DFT results

HSE run on BiHfLiO (#129) finished: theoretical E_g (direct) = 0.90 eV, crystal density = 9.86 g/cc, energy relative to competing phases = 154 meV per atom
HSE run on AgNdSe2 (#113) (remark: 4f levels left out) finished: theoretical E_g (direct) = 1.79 eV
r2SCAN+U run on CoF6LiPd (#146) finished: theoretical E_g (direct) = 1.02 eV
HSE run on Cs2F6SbTl (#225) finished: theoretical E_g (direct) = 3.22 eV
PBE0 run on potassium hexafluoroiodate (#216) finished: theoretical E_g (direct) = 6.11 eV, crystal density = 2.65 g/cc, energy relative to competing phases = 88 meV per atom
GGA-PBE run on B2O6RbTa (#8) finished: theoretical E_g (direct) = 3.85 eV
r²SCAN run on Ag2LiO4V (#43) finished: theoretical E_g (direct) = 2.07 eV
HSE run on K2GeI6 (P4/mnc) finished: theoretical E_g (direct) = 0.93 eV
r2SCAN+rVV10 run on CdF6Mg2 (#148) finished: theoretical E_g (direct) = 5.43 eV
HSEsol run on BaCuScS3 (Cmcm) finished: theoretical E_g (direct) = 1.93 eV, crystal density = 4.58 g/cc, energy relative to competing phases = -65 meV per atom; vs experiment: band gap = 2.06 eV (powder, diffuse reflection spectroscopy)
HSE run on Lu2O6W (#149) finished: theoretical E_g (direct) = 4.54 eV
HSE run on O3TlU (#221) finished: theoretical E_g (direct) = 3.63 eV, crystal density = 10.12 g/cc